{"formula": "trigonal In2AlP2As", "sg": "P3m1, trigonal", "xc": "GFN1-xTB (tight binding)", "volume [Å^3/atom]": 25}
{"formula": "CsCl-type LaZn", "sg": "Pm-3m", "xc": "PET-OMat-S (machine-learned potential)", "volume [Å^3/atom]": 27, "experiment": "volume = 26.37 Å³/atom (diffraction)"}
{"formula": "Ta4As3P", "sg": "C2", "xc": "GGA-PBEsol", "volume [Å^3/atom]": 17}
{"formula": "antifluorite Na2S", "sg": "Fm-3m, cubic", "case": "biaxial ε∥ = -1%, (001) plane", "xc": "MACE-MPA-0+D3(BJ) (machine-learned potential)", "volume [Å^3/atom]": 22, "experiment": "unstrained Na2S (Fm-3m): volume = 23.39 Å³/atom (diffraction)"}
{"formula": "B2 RuAl", "sg": "Pm-3m", "xc": "GGA-PBEsol", "volume [Å^3/atom]": 13, "experiment": "volume = 13.39 Å³/atom (diffraction)"}
{"formula": "Li2AuSn", "sg": "F-43m", "case": "at 16 GPa", "xc": "TPSS", "volume [Å^3/atom]": 14, "experiment": "Li2AuSn (F-43m) at ambient pressure: volume = 16.68 Å³/atom (diffraction)"}
{"formula": "GaAl2P3", "sg": "I-4m2", "case": "+1.6% uniaxial strain along [001]", "xc": "GFN1-xTB (tight binding)", "volume [Å^3/atom]": 22}
{"formula": "trigonal InBPSb", "sg": "P3m1, trigonal", "xc": "rSCAN", "volume [Å^3/atom]": 22}
{"formula": "zinc-blende ZnS", "xc": "AM05", "volume [Å^3/atom]": 19, "experiment": "volume = 19.78 Å³/atom (diffraction)"}
{"formula": "hexagonal NiSe", "sg": "P6_3/mmc, hexagonal", "xc": "GGA-PBEsol", "volume [Å^3/atom]": 15, "experiment": "volume = 15.55 Å³/atom (diffraction)"}
{"formula": "cubic lithium zinc phosphide (LiZnP)", "sg": "F-43m, cubic", "case": "at 3 GPa", "xc": "GGA-PBEsol", "volume [Å^3/atom]": 15, "experiment": "LiZnP (F-43m) at ambient pressure: volume = 16.08 Å³/atom (diffraction)"}
{"formula": "rhombohedral GaBAs2", "sg": "R3m, rhombohedral", "xc": "r²SCAN", "volume [Å^3/atom]": 18}
{"formula": "rutile GeO2", "xc": "PET-OMat-S+D3(BJ) (machine-learned potential)", "volume [Å^3/atom]": 10, "experiment": "volume = 9.26 Å³/atom (diffraction)"}
{"formula": "rhombohedral intermetallic TiCuAl2", "sg": "R3m, rhombohedral", "xc": "GGA-PBEsol", "volume [Å^3/atom]": 15}
{"formula": "tetragonal AlB2N3", "sg": "I-4m2, tetragonal", "case": "biaxial ε∥ = -1.6%, (001) plane", "xc": "MACE-MPA-0+D3(BJ) (machine-learned potential)", "volume [Å^3/atom]": 7}
{"formula": "hexagonal intermetallic LaCu2", "sg": "P6/mmm, hexagonal", "case": "at 2.5 GPa", "xc": "GGA-PBEsol", "volume [Å^3/atom]": 19, "experiment": "LaCu2 (P6/mmm) at ambient pressure: volume = 20.76 Å³/atom (diffraction)"}
{"formula": "KCaF3", "sg": "Pm-3m", "xc": "r²SCAN", "volume [Å^3/atom]": 17}
{"formula": "FeSi-type PtAl", "xc": "LDA", "volume [Å^3/atom]": 14}
{"formula": "cubic Li", "sg": "Fm-3m, cubic", "xc": "GGA-PBE", "volume [Å^3/atom]": 20, "experiment": "volume = 21.35 Å³/atom (diffraction)"}
{"formula": "tetragonal intermetallic PtCuAl4", "sg": "I422, tetragonal", "xc": "GGA-PBEsol", "volume [Å^3/atom]": 15}
{"formula": "rock-salt ScSe", "sg": "Fm-3m", "xc": "r²SCAN", "volume [Å^3/atom]": 20, "experiment": "volume = 20.09 Å³/atom (diffraction)"}
{"formula": "rock-salt SrSe", "sg": "Fm-3m", "case": "-1.6% uniaxial strain along [110]", "xc": "LDA", "volume [Å^3/atom]": 29, "experiment": "unstrained SrSe (Fm-3m): volume = 30.23 Å³/atom (diffraction)"}
{"formula": "tetragonal potassium sodium fluoride (KNaF2)", "sg": "P4/mmm, tetragonal", "xc": "GGA-PBE", "volume [Å^3/atom]": 17}
{"formula": "tetragonal TiSiO4", "sg": "I-4m2, tetragonal", "case": "+2.4% [110] uniaxial strain", "xc": "WC", "volume [Å^3/atom]": 10}